According to PET-OMAD-S (machine-learned potential), PtKCsC2 (P2/c) (periodic 2/2 multilayer) has a shear modulus (Hill average) of 17.79 GPa, a Young's modulus (Hill average) of 46.43 GPa, a Poisson's ratio (Hill average) of 0.305, a longitudinal speed of sound in a polycrystal of 3.539 km/s, a transverse speed of sound in a polycrystal of 1.875 km/s and an elastic Debye temperature of 211.5 K.

According to GGA-PBEsol, Ni (Fm-3m) has a density of states within about 0.4 eV of the Fermi level of 1.561 states/eV per atom, a spin polarisation near the Fermi level of -69.76 % and a largest spin moment on one atom of 0.673 μB. When it is measured, the ordered moment is 0.62 μB (for Ni, neutron scattering).

At the GGA-PBEsol level, anatase-type ZrO2 (I41/amd) shows a mean electron mass of 0.61 m_e.

At the GGA-PBE level, ordered Ta0.5Nb0.5Ga3 (Cmmm) (periodic 1/1 multilayer) shows a density of 8.943 g/cm³, a mean distance to the nearest neighbour of 2.706 Å, a lattice constant a of 5.413 Å, a lattice constant b of 8.773 Å, a lattice constant c of 5.413 Å and a mean distance from Nb to its 12 nearest neighbours of 2.843 Å.

At the r²SCAN level, InCuAuAg (Pmm2) (periodic 1/1 multilayer) shows an energy of formation of -0.01 eV/atom.

According to PET-OMat-S (machine-learned potential), ordered In0.5Ga0.25Al0.25Sb0.5As0.5 (P1) (periodic 2/2 multilayer) has a shear modulus (Hill average) of 25.80 GPa and a Young's modulus (Hill average) of 65.19 GPa.

At the PET-OMat-S (machine-learned potential) level, Ni3Pt3CoMn (Pmm2) (periodic 1/1 multilayer) shows a bulk modulus of 173 GPa.

According to r²SCAN, ordered Mo0.5W0.5N (P3m1) (periodic 4/4 multilayer) has a density of states within about 0.4 eV of the Fermi level of 0.345 states/eV per atom.

According to rSCAN, Ir2TiW (Pmm2) has a theoretical band gap of 0.00 eV.

At the rev-vdW-DF2 level, a 2D sheet of tungsten(IV) selenide shows an electron affinity of 3.69 eV.

At the HSE level, a 2D sheet of WSSe (bilayer, parallel stacking, S over W) (remark: doubtful) shows an electron affinity of 3.13 eV.

At the PBE+D3 level, a 2D sheet of ordered In0.5Ga0.5S (bilayer, parallel stacking, S over Ga) (remark: doubtful) shows an ionization energy of 5.70 eV.

According to MACE-MPA-0 (machine-learned potential), WSiC2 (P63mc) has a shear modulus (Hill average) of 99.12 GPa, a Young's modulus (Hill average) of 253.5 GPa, an elastic constant C11 of 331.2 GPa, an elastic constant C12 of 92.54 GPa, an elastic constant C13 of 128.6 GPa and an elastic constant C33 of 362.8 GPa.

At the revPBE level, rutile vanadium(IV) oxide shows a density of states within about 0.4 eV of the Fermi level of 0.514 states/eV per atom, a spin polarisation near the Fermi level of 83.70 % and a largest spin moment on one atom of 0.829 μB.

At the PBE+D3(BJ) level, a 2D sheet of BiSbTe3 (two monolayers stacked with a 180° twist, tellurium above deeper-lying tellurium) (remark: doubtful) shows an ionization energy of 4.78 eV.

According to r²SCAN+D4, ordered In0.75Al0.25P (Amm2) has a hole mass (harmonic mean over directions) of 0.216 m_e.

According to r²SCAN, a 2D sheet of plumbous bromide has an electron affinity of 4.06 eV.

According to PET-OMat-S (machine-learned potential), SnCsClIBr (P4/mmm) (periodic 2/2 multilayer) has an energy of formation of -1.34 eV/atom.

At the DFT-LDA level, Ta2MoWN4 (P-6m2) (1 + 1 superlattice) (remark: doubtful: it includes the strain energy of another functional's geometry) shows an energy of formation of -1.05 eV/atom.

At the GGA-PBEsol level, gallium(III) phosphate (I-4) shows an energy of formation of -2.21 eV/atom. As measured, GaPO4 (trigonal, P3121) has a formation enthalpy of -1413 kJ/mol, or -2.441 eV/atom.

At the DFT-LDA level, a 2D sheet of titanium(IV) selenide (bilayer, one layer rotated by 180°, Se directly above Se) shows a work function of 5.61 eV.

At the GW (G0W0 from PBE) level, 2H delafossite copper(I) gallium oxide shows a theoretical band gap of 2.10 eV. In experiments on CuGaO2 (delafossite), the optical gap is 3.6 eV (direct absorption edge).

At the GGA-PBE level, HfZrNbN3 (P3m1) shows a density of states within about 0.4 eV of the Fermi level of 0.363 states/eV per atom.

According to DFT-LDA, ZnAgCo2 (C2/m) has a density of 9.915 g/cm³, a mean distance to the nearest neighbour of 2.482 Å, a lattice constant a of 8.658 Å, a lattice constant b of 2.621 Å, a lattice constant c of 4.389 Å and a β of the conventional cell of 101.7 °.